According to r2SCAN+U, Li2NiF6 (space group P312) has a shear elastic modulus of 25 GPa and a Young modulus of 63 GPa. According to r2SCAN, LaBiSb (space group Cmcm, no. 63) has a density of 8.30 g/cc, a signed distance to the hull of all other phases (positive above) of 89 meV per atom, a cohesion energy of 3.85 eV atom⁻¹ and a D(E_F) of 0.47 per eV per atom. According to G0W0@r2SCAN (with r2SCAN's spin-orbit coupling added), NbS2Cl2 (space group C2/m, no. 12) has a calculated direct QP gap (G₀W₀+SOC) of 2.98 eV and a calculated G0W0+SOC direct–fundamental gap difference of 0.00 eV. According to r2SCAN, TlCrS2 (space group R-3m, no. 166) has a volume of 21 Å³/atom. As measured, TlCrS2 (R3m) has a volume of 19.80 Å³/atom (diffraction). According to HSE06, Ca5O(O2)4 (space group R-3m, no. 166) has a volume of 14 Å³/atom. At the HSE06 level, RbLiCl2 (space group P4/nmm, no. 129) shows a calculated VBM–CBM gap of 6.4 eV. According to AMSET in r2SCAN, CaGa2N2 (space group R-3m) (temperature: 300, carriers: holes, doping: 18) has an AMSET-calculated hole mobility μ_h at 300 K of 303 cm²/Vs, an AMSET p-type Seebeck coefficient S at 10¹⁸ cm⁻³ and 300 K of 405 μV K⁻¹ and a peak thermoelectric power factor (PF) for holes calculated with AMSET at 300 K of 11.3 μW/(cm K²). According to anisotropic Eliashberg theory in PBEsol, LaOs (space group P63/mmc) has a superconducting transition temperature from anisotropic Eliashberg theory of 0.5 K. According to HSE06, LiGaSiTe4 (space group I-4, no. 82) has a calculated VBM–CBM gap of 2.3 eV. At the HSE06 level, Ba2HfO4 (space group I4/mmm, no. 139) shows a calculated direct band gap of 5.05 eV. At the r2SCAN+rVV10 level, NaInO2 (space group R-3m, no. 166) shows a m*_DOS,e of 0.30 m_0, an effective electron mass m_n* in the direction of lowest mass of 0.29 m_0, an electron effective mass in the heaviest direction of 0.35 m_0, a splitting between the lowest and next conduction bands at the conduction band minimum of 3.96 eV, a hole density-of-states effective mass of 9.77 m_0 and a hole effective mass in the lightest direction of 2.16 m_0. At the r2SCAN level, MoMnPt2 (space group P4/mmm) shows a volume of 15 Å³/atom.